Simulation summary

* AlB2-type zirconium diboride in P6/mmm, Nb_Zr, substitution level 1/8: r2SCAN meta-GGA lattice constant a 3.158 Å, lattice constant c 3.522 Å, mean distance from the doped site to its 12 nearest neighbours 2.518 Å, change in volume per atom -1.429 %
* ordered Mg₀.₁₂₅Cd₀.₈₇₅Te in Cm: r2SCAN meta-GGA lattice constant a 8.020 Å, lattice constant b 4.631 Å, lattice constant c 30.33 Å
* AlRu₄Ti₅ in P4/mmm: r2SCAN meta-GGA lattice constant a 3.083 Å, lattice constant c 15.47 Å
* IrSe₂ (iridium diselenide) in Pnma: r2SCAN meta-GGA lattice constant a 21.14 Å, lattice constant b 3.763 Å, lattice constant c 5.980 Å [experiment: a = 20.94, b = 3.74, c = 5.93 Å (diffraction, on the paper's own axes)]
* CrGaSe₃ in Cc, Ti_Cr, substitution level 1/6: r2SCAN+rVV10 lattice constant a 3.764 Å, lattice constant b 19.38 Å, lattice constant c 6.183 Å, mean distance from the doped site to its 6 nearest neighbours 2.621 Å, change in volume per atom 0.876 %
* ordered Hg₀.₅Zn₀.₅Te in P1, Cd_Zn (site 1 of 3), substitution level 1/6: r2SCAN meta-GGA lattice constant a 4.490 Å, lattice constant b 7.384 Å, lattice constant c 11.95 Å, mean distance from the doped site to its 4 nearest neighbours 2.817 Å, change in volume per atom 1.812 %
* HfS₂Se₂Zr in P3m1: r2SCAN+D3(BJ) lattice constant a 3.713 Å, lattice constant c 24.10 Å
* Cd₂MgTe₆Zn₃ in Pm, Ga_Zn (site 3 of 3), substitution level 1/12: r2SCAN meta-GGA lattice constant a 7.782 Å, lattice constant b 4.475 Å, lattice constant c 10.98 Å, mean distance from the doped site to its 4 nearest neighbours 2.811 Å, change in volume per atom 0.862 %
* Cd₄Pt₂Sr in P4₂/mnm, Pd_Pt, substitution level 1/8: r2SCAN meta-GGA (remark: doubtful: the k-mesh, or the interpolation on it, may be too coarse) lattice constant a 8.323 Å, lattice constant c 4.440 Å
* Mo₅V₂ in C2/m: r2SCAN meta-GGA lattice constant a 9.797 Å, lattice constant b 3.105 Å, lattice constant c 6.928 Å, density 9.257 g/cm³, mean distance to the nearest neighbour 2.676 Å, β of the conventional cell 98.01 °
* Mo₂Si in I4/mcm, Cr_Mo, substitution level 1/16: r2SCAN meta-GGA lattice constant a 5.910 Å, lattice constant c 4.906 Å, mean distance from the doped site to its 15 nearest neighbours 2.882 Å, change in volume per atom -1.023 %
* MgV2O6 in C2/c, Cu substituting for Mg, 1 in 4: r2SCAN meta-GGA lattice constant a 9.903 Å, lattice constant b 8.883 Å, lattice constant c 5.814 Å, mean distance from the doped site to its 6 nearest neighbours 2.091 Å, change in volume per atom -1.037 %